First-principles data

Q: What does PET-OMat-S+D3(BJ) (machine-learned potential) give for C5H10N2Te2 (space group C2/c) (at 4 GPa)?
A: The average volume per atom is 8.7 Å^3/atom.

Q: What does DFT-PBEsol give for tetragonal Be4KAs3 (space group P4/mmm)?
A: The reciprocal of the direction-averaged inverse hole effective mass is 0.251 m0, the Hill-averaged shear modulus G_H is 30.26 GPa, the aggregate Young's modulus Y (VRH) is 75.06 GPa, the single-crystal elastic constant C11 is 142.1 GPa and the single-crystal elastic constant C12 is 5.54 GPa.

Task: estimate the DFT-PBEsol result for rhombohedral BC2V6 (space group R-3) (biaxial ε_∥ = -1%, (0001) plane).
Answer: average volume per atom 10.7 Å^3/atom

Q: What does SOGGA give for monoclinic strontium aluminum niobate (space group C2/m) (in the unit cell of Sr2TiNbO6) (remark: doubtful)?
A: The computed lowest direct bandgap is 2.950 eV.

Q: What does PBEsol+SOC give for tetragonal MnMgSe2 (space group P-4m2) (biaxial ε_∥ = +2%, (001) plane)?
A: The maximum local spin moment is 4.281 μ_B and the magnitude of the largest atomic orbital magnetic moment is 0.013 μ_B.

Task: estimate the N12 result for tetragonal Ni2UB2C (space group I4/mmm).
Answer: net spin moment 0.00 μB per atom

Q: What does DFT-PBEsol give for FeMn3Ni3 (space group P1)?
A: The N(E) within ~0.4 eV of E_F is 1.265 states/eV per atom and the maximum local spin moment is 2.317 μ_B.

Task: estimate the DFT-r2SCAN result for monoclinic Co3Pt2Mn (space group C2/m) (remark: doubtful).
Answer: E_f -0.18 eV atom⁻¹

Q: What does DFT-PBEsol give for orthorhombic Al4Ga3N3As4 (space group Imm2) (+6.75% [010]/[001] shear strain)?
A: The N(E) within ~0.4 eV of E_F is 0.130 states/eV per atom, the energy relative to the unstrained structure is 14.18 meV per atom and the shearing stress (τ) is 4.005 GPa.

Q: What does DFT-PBEsol give for trigonal Bi2Ag3Ce (space group P-3m1)?
A: The spin polarisation in the vicinity of the Fermi level is 91.53 % and the maximum local spin moment is 0.874 μ_B.

Measurements on Pt3Fe (Pm-3m) find an ordered moment of 3.3 μB (Cu3Au type, for Fe, 0 K, saturation moment).
Task: estimate the MVS result for L12 Pt3Fe (space group Pm-3m) (remark: not the ground state).
Answer: N(E) within ~0.2 eV of E_F 0.587 states/eV per atom, average Fermi velocity 4.589 10⁵ m/s, spin polarisation in the vicinity of the Fermi level -54.46 % and maximum local spin moment 3.518 μ_B

Q: What does DFT-HSE06 give for rhombohedral Ga5P4As (space group R-3m) (remark: doubtful: it includes the strain energy of another functional's geometry)?
A: The E_f is -0.02 eV atom⁻¹.

Task: estimate the DFT-PBEsol result for LaZnAl (space group P63mc).
Answer: theoretical density 5.574 g/cm^3, nearest-neighbor distance averaged over all atoms 2.825 Å, a 4.584 Å, c 7.572 Å and average of the 3 shortest interatomic distances from the Al site 2.688 Å

Task: estimate the DFT-PBEsol result for tetragonal cobalt oxyfluoride (space group P4_12_12) (parallel magnetic moments).
Answer: a 4.387 Å, c 5.921 Å, theoretical density 5.474 g/cm^3 and nearest-neighbor distance averaged over all atoms 1.836 Å

Task: estimate the SevenNet-0 (machine-learned potential) result for tetragonal GaTlCa2N2 (space group P4mm).
Answer: E_f -0.53 eV atom⁻¹

Task: estimate the HSE06+D3 result for triclinic C6H6GaIO2 (space group P-1).
Answer: theoretical density 2.458 g/cm^3, nearest-neighbor distance averaged over all atoms 1.205 Å, a 5.212 Å, lattice constant b 7.906 Å, c 10.38 Å and average of the 2 shortest interatomic distances from the Ga site 1.780 Å

Task: estimate the DFT (LDA) result for monoclinic Nb3Sr2O8 (space group C2/m) (remark: doubtful: it includes the strain energy of another functional's geometry).
Answer: E_f -3.13 eV atom⁻¹

In experiments on MnAlGe (P4/nmm), the net moment is 0.567 μB/atom (extrapolated to 0 K, by magnetisation measurements, on a single crystal).
Q: What does DFT-HSE06 give for Cu2Sb-type manganese aluminum germanide?
A: The net spin moment is 1.19 μB per atom.

Task: estimate the DFT (LDA) result for triclinic Ga3Al5Rh8 (space group P1) (P1 site ordering, fraction of unlike pairs = 50%) (remark: doubtful: it includes the strain energy of another functional's geometry).
Answer: relative energy vs. the P1 ordering with 58% heteroatomic pairs -0.268 meV per atom

Q: What does DFT-r2SCAN give for monoclinic Cu2InLaCa2Se6 (space group Pm)?
A: The electron effective mass m* is 0.27 m0.

Task: estimate the DFT-PBEsol result for monoclinic Sn3PdP4 (space group Pc).
Answer: average volume per atom 24.0 Å^3/atom

Task: estimate the DFT-HSE06 result for Cs2Na2HfS4 (space group C222).
Answer: theoretical density 3.272 g/cm^3, nearest-neighbor distance averaged over all atoms 2.764 Å, a 6.670 Å, lattice constant b 14.16 Å, c 6.647 Å and average of the 3 shortest interatomic distances from the S site 2.642 Å

Q: What does RPA@r2SCAN give for tetragonal AgMgP (space group P4/nmm)?
A: The E_f is -0.35 eV atom⁻¹.

Task: estimate the BEEF-vdW result for trigonal Ni3Co5Pt2 (space group P3m1) (under an applied pressure of 10 GPa).
Answer: average volume per atom 11.8 Å^3/atom

Task: estimate the DFT-PBEsol result for rhombohedral Al4Ag (space group R-3m).
Answer: average volume per atom 16.2 Å^3/atom

Task: estimate the LDA (VWN) result for TaRuCoGa (space group F-43m) (+2% biaxial strain in the (111) plane).
Answer: N(E) within ~0.2 eV of E_F 0.699 states/eV per atom, average Fermi velocity 2.465 10⁵ m/s, spin polarisation in the vicinity of the Fermi level 26.67 % and maximum local spin moment 0.628 μ_B

Q: What does M06-SX give for orthorhombic In5La4Te13 (space group Pbam)?
A: The N(E) within ~0.4 eV of E_F is 0.127 states/eV per atom.

Task: estimate the DFT-HSE06 result for Ni2Se3 (space group R-3) (remark: doubtful: it includes the strain energy of another functional's geometry).
Answer: E_f -0.29 eV atom⁻¹

Task: estimate the DFT-r2SCAN result for triclinic ScSeTe (space group P-1).
Answer: computed VBM–CBM gap 0.51 eV

Experimentally, unstrained C (diamond, Fd-3m) has a smallest direct gap of 7.4 eV (300 K).
Task: estimate the vdW-DF2 result for monoclinic carbon (space group C2/m) (uniaxial [100] strain of +0.5%).
Answer: computed lowest direct bandgap 5.092 eV

Q: What does DFT-r2SCAN give for rhombohedral In2Ni2Mg3 (space group R-3m)?
A: The a is 4.505 Å, the c is 21.01 Å, the theoretical density is 5.664 g/cm^3 and the nearest-neighbor distance averaged over all atoms is 2.659 Å.

Q: What does DFT-r2SCAN give for rhombohedral Li4CaAs2 (space group R-3m)?
A: The average volume per atom is 17.9 Å^3/atom.